[DD-r2SCANH] monoclinic (HF)(NF3) in P21: calculated band gap Eg = 13.92 eV
[r²SCAN] trigonal Na2Ga3N3 in P3m1: magnetization M = 0.00 μB per atom
[r2SCAN+rVV10] orthorhombic ZrI2Cl in Cmcm: magnetization M = 0.00 μB per atom
[r²SCAN] hexagonal YGaAl in P-6m2: density = 4.80 g/cm³, energy above the convex hull of competing phases = 20 meV per atom, cohesive energy (E_coh) = 4.17 eV per atom, electronic DOS g(EF) = 0.40 per eV per atom
[rev-vdW-DF2] trigonal Pt2Ga3 in P-3m1: V/N = 16.8 Å3/atom; vs lab value: volume 15.95 Å³/atom (diffraction)
[Boltzmann equation in r2SCAN] hexagonal ScAlCO in P63mc: coherence fraction κC/(κP + κC) at 300 K from r2SCAN BTE calculations = 1 %, r2SCAN direction-averaged lattice thermal conductivity κL at 300 K = 26.4 W/(m K), κL,max/κL,min at 300 K (r2SCAN, BTE) = 1.17, minimum principal component of κph(300 K) from the BTE at the r²SCAN level = 23.68 W/(m K), average phonon broadening relative to mode frequency at 300 K from the BTE with the r2SCAN functional = 0.9 %
[r²SCAN] tetragonal silver indium ditelluride in I-42d: formation energy = -0.38 eV per atom; vs lab value: formation enthalpy -123 kJ/mol
[r2SCAN+rVV10] Rb2Hf3O7 in P2/m: magnetization M = 0.00 μB per atom